DFT results

PET-MAD-S 1.6 (machine-learned potential) run on Sn2GeTe3 (P-3m1, No. 164), +1% (11-20) biaxial strain finished: atomic volume = 30.9 A^3/atom
LDA run on Cu3Au-type Pt3Zn finished: atomic volume = 14.2 A^3/atom [expt.: volume 14.75 Å³/atom (diffraction)]
rigid-ion Morse (force field) run on Mg4Zn3O7 (R3m, No. 160), +0.5% (0001) biaxial strain finished: atomic volume = 9.4 A^3/atom
PBE+D3(BJ) run on Ti2S3Se (P3m1, No. 156) finished: atomic volume = 19.2 A^3/atom
PET-OMAD-S (machine-learned potential) run on Ga3AlO6 (R3, No. 146) finished: atomic volume = 9.4 A^3/atom
PET-MAD-S 1.6 (machine-learned potential) run on Pb2SeTe (R-3m, No. 166), P = 1 GPa finished: atomic volume = 31.7 A^3/atom
PBE run on NbReSi4 (C2/m, No. 12) finished: atomic volume = 13.9 A^3/atom
PBE run on AlGa (P4/mmm), at 6 GPa finished: atomic volume = 16.2 A^3/atom
non-SCC DFTB (tight binding) run on SiO2 (P6222), at 5 GPa finished: atomic volume = 12.6 A^3/atom [expt.: SiO2 (P6222) at ambient pressure: volume 13.23 Å³/atom (diffraction)]
PBE run on MgP2O6 (C2/c, No. 15) finished: atomic volume = 11.8 A^3/atom
PBEsol run on CsKGe2Br6 (Pm, No. 6) finished: atomic volume = 34.5 A^3/atom
PBEsol run on ferrite (Fe) finished: atomic volume = 10.9 A^3/atom [expt.: volume 11.78 Å³/atom (298 K, diffraction)]
SevenNet-0 (machine-learned potential) run on Ca6As2Cl3Br3 (Pmmm, No. 47) finished: atomic volume = 28.9 A^3/atom
rigid-ion Morse (force field) run on Ba2ZrSnO6 (P4/mmm, No. 123), P4/mmm chemical order, 67% hetero-pairs finished: atomic volume = 14.4 A^3/atom
WC run on PtCu2 (Fm-3m) finished: atomic volume = 15.6 A^3/atom
PBEsol run on ErNbMo4 (F-43m, No. 216) finished: atomic volume = 17.7 A^3/atom
PBEsol run on Ba2SrTi3O9 (Cmmm, No. 65), -1% (001) biaxial strain finished: atomic volume = 12.1 A^3/atom
LDA run on L12 Ag3Au finished: atomic volume = 16.3 A^3/atom
PET-MAD-S 1.6 (machine-learned potential) run on Rb2Te (P63/mmc, No. 194), P = 6 GPa finished: atomic volume = 33.3 A^3/atom
PBE run on Ba2ZnSb2 (Ibam), -0.5% biaxial strain in the (001) plane finished: atomic volume = 35.7 A^3/atom [expt.: unstrained Ba2ZnSb2 (Ibam): volume 35.37 Å³/atom (200 K, diffraction)]
SevenNet-l3i5 (machine-learned potential) run on Tl3IrF6 (Fm-3m, No. 225) finished: atomic volume = 20.2 A^3/atom
PET-MAD-S 1.6 (machine-learned potential) run on Co2HfSi2 (I4/mmm, No. 139), P = 12 GPa finished: atomic volume = 12.4 A^3/atom
EAM (force field) run on W2Mo5 (C2/m, No. 12), uniaxial strain ε = -1.5% along [001] finished: atomic volume = 15.7 A^3/atom
PBE run on Pb2HfSnO6 (P4/mmm), at 10 GPa finished: atomic volume = 13.4 A^3/atom